DFT results

RbNaClI(1 1 0) surface (P4mm), slab thickness = 6.5 Å
functional: PBE
CBM depth below vacuum: 1.86 eV

WMo (Cmme), neutral W-on-Mo antisite, Mo-rich environment, 36 atoms per supercell
functional: PBEsol
formation energy: 0.01 eV

β-silicon nitride (P6_3/m), neutral missing Si atom, N-rich environment, 42 atoms per supercell
functional: r2SCAN
formation energy: 9.16 eV

Ti2GeSi3(0 0 1) surface (P2/c), slab thickness = 8.6 Å
functional: PBEsol
work function Φ: 3.88 eV

NiCuAl2(1 1 0) surface (P4/mmm), slab thickness = 4.1 Å
functional: MACE-MPA-0 (machine-learned potential)
E_surf: 1.29 J/m^2

hexagonal cadmium telluride, neutral missing Te atom, 36-atom supercell
functional: HSE06@PBE
computed width of the largest electronic gap close to E_F: 1.688 eV
computed electronic gap between occupied and empty levels: 1.688 eV
measured: CdTe (P63mc): band gap = 1.47 eV (film, UV-Vis absorption)

Bi4Sb2STe8 (C2/m), sheet, 2 layers
functional: rVV10
VBM depth below vacuum: 5.19 eV

Hf2ZrCN2 (Pm)
functional: PBE
near-Fermi-level density of states (DOS, window half-width ≈ 0.4 eV): 0.268 states/eV per atom